DFT results

According to DD-PBE0, AlFBrI (space group R3m) has a calculated band gap of 2.30 eV.

At the GGA-PBEsol level, LiNbO2 (space group P63/mmc) (-2% uniaxial strain along [11-20]) shows a calculated band gap of 1.54 eV.

According to GGA-PBEsol, SnZn4S5 (space group Imm2) (on the lattice of SnZn4Se5) (remark: doubtful: the cells may differ in a second way, such as a distortion that only some of them made, so their differences needn't come from the stated change) has a calculated band gap of 1.51 eV.

At the GGA-PBEsol level, RhIrMnHf (space group F-43m) shows a calculated band gap of 0.00 eV.

According to HSE, MgLaSn2 (space group P4/mmm) has a calculated band gap of 0.00 eV.

At the GLLB-SC level, MgV2O6 (space group C2/m) shows a calculated band gap of 4.37 eV.

According to HSE, GeSi5 (space group I-4m2) (-2.4% uniaxial deformation along [001]) has a calculated band gap of 0.78 eV.

At the GGA-PBEsol level, ordered Sn0.25Ge0.125Si0.625 (space group P-42m) (+4.5% uniaxial deformation along [110], cell otherwise fixed) shows a calculated band gap of 0.00 eV.

At the HSE06+D3(BJ) level, BiAs3S2Te4 (space group R3m) shows a calculated band gap of 0.55 eV.

At the r2SCAN+SOC level, InTlCs2Br4 (space group P2/m) shows a calculated band gap of 2.81 eV.

According to WC, Ga2La3 (space group I4/mmm) ((001) biaxial strain, ε = -3%) has a calculated band gap of 0.00 eV.

According to HSE, V2LuYO8 (space group I-4) has a calculated band gap of 4.43 eV.

According to HSE12s, Ta (space group Im-3m) (+4.5% shear strain between [110] and [001]) has a calculated band gap of 0.00 eV. Measurements on unstrained Ta (Im-3m) find a band gap of 0 eV (a metal, no gap).

According to GGA-PBEsol, wurtzite-derived Zn2PN3 has a calculated band gap of 2.67 eV. As measured, it has a band gap of 4.2 eV (powder, N K-edge X-ray emission and absorption spectroscopy).

According to DD-RSH-CAM, CO2 (space group Pa-3) (at 2 GPa) has a calculated band gap of 12.49 eV.

At the HSE level, SrTe (space group P63/mmc) (at 1.5 GPa) shows a calculated band gap of 2.54 eV. Experimentally, SrTe (Fm-3m) at ambient pressure has a smallest direct gap of 3.6 eV (optical spectroscopy).